Compound & Symmetry & Case & experimental value & Functional & V/N [A^3/atom] \\
\hline
TiRh & P4/mmm & +1.2% biaxial strain in the (001) plane & unstrained TiRh (P4/mmm): volume 14.95 Å³/atom (diffraction) & r2SCAN & 15 \\